Computed values

| crystal | symmetry | case | experimental value | method | remark | result |
|---|---|---|---|---|---|---|
| La₂PAs | No. 123 | - | - | PBEsol+D3 | - | density of states within about 0.2 eV of the Fermi energy 0.113 states/eV per atom |
| TaNb₃AsP₃ | No. 8 | P = 20 GPa | - | optB88-vdW | - | density of states within about 0.2 eV of the Fermi energy 0.127 states/eV per atom |
| intermetallic VRuFe₂ | No. 123 | - | - | MS1 | doubtful | density of states within about 0.2 eV of the Fermi energy 0.666 states/eV per atom; mean magnitude of the group velocity on the Fermi surface 3.857 10⁵ m/s; spin polarisation in the vicinity of the Fermi level -37.31 %; highest spin moment of any atom 1.535 μB |
| HfZr₃Sb₂P₂ | No. 156 | -0.5% biaxial strain parallel to (101̄0) | - | DFT (PBEsol) | - | density of states within about 0.2 eV of the Fermi energy 0.232 states/eV per atom; strain energy per atom 0.642 meV per atom; mean in-plane stress (negative in compression) -1.064 GPa |
| intermetallic RePd₆Au₂ | No. 12 | +1% biaxial strain parallel to (010) | - | AM05 | - | density of states within about 0.2 eV of the Fermi energy 1.150 states/eV per atom |
| intermetallic MoRu₅ | No. 65 | +2% biaxial strain parallel to (001) | - | DFT (r2SCAN) | - | density of states within about 0.2 eV of the Fermi energy 1.051 states/eV per atom; strain energy per atom 14.44 meV per atom; mean in-plane stress (negative in compression) 8.408 GPa |
| TiVN₂ (titanium vanadium nitride) | No. 12 | -0.75% axial strain in the [001] direction | - | WC | - | density of states within about 0.2 eV of the Fermi energy 0.368 states/eV per atom; strain energy per atom 0.696 meV per atom; axial stress under uniaxial loading (tensile positive) -3.203 GPa |
| NbWGe₂Si₂ | No. 12 | P = 5 GPa | - | DFT (LDA) | - | density of states within about 0.2 eV of the Fermi energy 0.256 states/eV per atom |
| intermetallic BaZnCd₆ | No. 123 | - | - | DFT (PBEsol) | - | density of states within about 0.2 eV of the Fermi energy 0.463 states/eV per atom; GH 14.96 GPa; modulus of elasticity (Hill average) 40.57 GPa; elastic stiffness coefficient c11 68.67 GPa; elastic stiffness coefficient c12 27.25 GPa; elastic stiffness coefficient c13 39.16 GPa |
| intermetallic Fe₃PtNi₂ | No. 156 | - | - | MS-PBEl | - | density of states within about 0.2 eV of the Fermi energy 0.887 states/eV per atom; spin polarisation in the vicinity of the Fermi level -64.36 %; highest spin moment of any atom 2.816 μB |
| TiIr | P4/mmm | -1.6% uniaxial strain along [110] | - | MN15-L | - | density of states within about 0.2 eV of the Fermi energy 0.918 states/eV per atom; mean magnitude of the group velocity on the Fermi surface 4.480 10⁵ m/s |
| L10 CoPt | P4/mmm | - | ordered moment = 1.7 μB (for Co, on a powder) | PBEsol+SOC | - | density of states within about 0.2 eV of the Fermi energy 1.134 states/eV per atom; highest spin moment of any atom 1.770 μB; magnitude of the largest atomic orbital magnetic moment 0.090 μB |
| FeCo₂Ge (iron cobalt germanide) | No. 123 | - | - | TM | - | density of states within about 0.2 eV of the Fermi energy 0.475 states/eV per atom; mean magnitude of the group velocity on the Fermi surface 3.776 10⁵ m/s; spin polarisation in the vicinity of the Fermi level -18.13 %; highest spin moment of any atom 2.778 μB |
| intermetallic RuCo₅Cu₂ | No. 187 | under +3.38% shear between [112̄0] and [0001] | - | DFT (PBEsol) | - | density of states within about 0.2 eV of the Fermi energy 0.952 states/eV per atom; spin polarisation in the vicinity of the Fermi level -39.56 %; highest spin moment of any atom 1.620 μB; strain energy per atom 2.954 meV per atom; tangential stress 2.424 GPa |
| intermetallic Fe₂CoPt₃ | No. 10 | - | - | optPBE-vdW | - | density of states within about 0.2 eV of the Fermi energy 0.894 states/eV per atom; spin polarisation in the vicinity of the Fermi level -57.47 %; highest spin moment of any atom 2.958 μB |
| Hf2Ga3 | Cmcm | - | - | MS-PBEl | - | density of states within about 0.2 eV of the Fermi energy 0.400 states/eV per atom |